First-principles data

With G0W0@r2SCAN, with spin-orbit coupling where it matters, at 300 K, we obtain for TlAcO3 in P21/m a valence-band density of states mass from G₀W₀ of 5.30 m_0.
Calculations on Cu3PS4 in Pmn21 with DD-r2SCANH with spin-orbit coupling yield a computed VBM–CBM gap of 2.2 eV.
Calculations on Sc4ZrN5 in I4/m (spin-orbit: if heavy) with r2SCAN meta-GGA yield a phonon-limited resistivity at 300 K along the most conductive direction (r2SCAN, with any spin-orbit correction) of 11.65 micro-ohm cm, a ρ_max/ρ_min over directions (r2SCAN, SOC-corrected where applicable) of 1.02, a phonon contribution to the resistivity at 77 K from Ziman's formula with the r2SCAN functional and any spin-orbit coupling (SOC) correction of 0.34 micro-ohm cm, a (1/ρ)(dρ/dT) of the phonon-limited resistivity at 300 K in r2SCAN with any SOC correction of 0.538 % per K, an electron transport relaxation time τtr at 300 K (Drude model, r2SCAN, incl. any SOC correction) of 19.9 fs and a Drude plasma frequency from r2SCAN, SOC-corrected where applicable of 4.57 eV.
With r2SCAN meta-GGA, we obtain for ScVO in P4/nmm a phonon-limited resistivity at 300 K along the most conductive direction (r2SCAN, with any spin-orbit correction) of 13.96 micro-ohm cm.
Calculations on a (411)-oriented Fe5Ge2B surface in I4/mcm with r2SCAN meta-GGA yield a surface energy of 1.4 J/m^2.
With perturbation theory (r2SCAN), we obtain for ZnGeAsP in I212121 a high-frequency dielectric constant used as input to AMSET of 11.7.
Calculations on Sr2PdO3 in Immm with r2SCAN meta-GGA yield a net magnetic moment μ of 0.0 μB/atom.
With r2SCAN+rVV10, we obtain for Ba2W3O10 in C2/m a ρ_calc of 8.17 g/cm³, a formation energy ΔEcp relative to the most competing phases of 32 meV atom⁻¹, a cohesive energy of the solid of 6.59 eV atom⁻¹ and an electronic DOS g(EF) of 0.05 per eV per atom.
Calculations on a (11-23)-oriented K4Ta3NbO12 surface in R-3m with r2SCAN meta-GGA yield a surface energy of 1.3 J/m^2.
Calculations on Al2SbP in I-42d with r2SCAN meta-GGA yield a net magnetic moment μ of 0.0 μB/atom.
Calculations on Hf2Ga3 in Fdd2 with r2SCAN meta-GGA yield a net magnetic moment μ of 0.0 μB/atom.
Calculations on LuWO4 in P2/c with r2SCAN+U yield a thermal-conductivity-weighted median phonon mean free path Λ50 at 300 K (Boltzmann transport, r2SCAN with Hubbard U) of 34.3 nm, a four-phonon scattering fraction for heat-carrying modes at 300 K from the Boltzmann transport equation with r2SCAN+U of 4.5 % and a relative increase in r²SCAN+U κph at T = 300 K with isotope scattering switched off of 0.14 %.
With r2SCAN+U, we obtain for Ni34Tc3O40 in I4/mmm a volume per atom of 10 Å^3/atom.
With r2SCAN+D4, we obtain for beta-As2Te3 in R-3m a computed VBM–CBM gap of 0.3 eV. Measurements on As2Te3 (C2/m) find a band gap of 1.0 eV (298 K).
Calculations on a (01-11)-oriented CoPdSb2 surface in P-3m1 with r2SCAN+rVV10 yield a surface energy of 1.3 J/m^2.
Calculations on TlCuPSe3 in P21/c with r2SCAN+rVV10 yield a volume per atom of 25 Å^3/atom. As measured, it has a volume of 24.70 Å³/atom (175 K, diffraction).
With r2SCAN meta-GGA, we obtain for HfIrAl5 in P4/mmm a formation energy of -0.6 eV atom⁻¹.
Calculations on CdGaAsS in Pmm2 with r2SCAN meta-GGA yield a net magnetic moment μ of 0.0 μB/atom.
Calculations on Ac4P3S in Cmmm with r2SCAN+rVV10, from the Fermi surface yield a direction-averaged plasma frequency of 3.36 eV.
With the bands' velocities (r2SCAN, with PBEsol's spin-orbit correction), we obtain for Sc2WC2 in C2/c a Drude plasma frequency from r2SCAN, SOC-corrected where applicable of 2.93 eV.
With r2SCAN+rVV10, we obtain for ordered Bi2Se1.5S1.5 in R3m a formation energy of -0.4 eV atom⁻¹.
With HSE06 hybrid DFT, we obtain for K6Pb2O5 in P-1 a computed direct band gap of 3.08 eV.
Calculations on Pd8GeTe2 in R3c with r2SCAN meta-GGA yield an elastic shear modulus of 29 GPa and a Young's modulus of elasticity of 81 GPa.
With Boltzmann equation in r2SCAN, with K's mass set to 7, we obtain for K2SiN2 in Ibam (temperature: 300, mass of: K, mass: 7.0) a κl,avg (300 K, BTE, r2SCAN, mass of one element modified) of 7.35 W m-1 K-1, a largest principal value of the r2SCAN BTE lattice thermal conductivity tensor at 300 K with the mass of one element artificially altered of 17.07 W m-1 K-1, a lattice thermal conductivity along the least conductive direction at 300 K (BTE, r2SCAN, one element's atomic mass modified) of 2.46 W m-1 K-1, a r2SCAN-BTE phonon thermal conductivity anisotropy factor (highest/lowest direction) at 300 K after changing the atomic mass of one element of 6.94, an isotopically pure average lattice thermal conductivity at 300 K (r2SCAN, BTE, one element's mass changed) of 7.38 W m-1 K-1 and a mean relative phonon linewidth at 300 K (BTE, r2SCAN, one element's mass changed) of 3.19 %.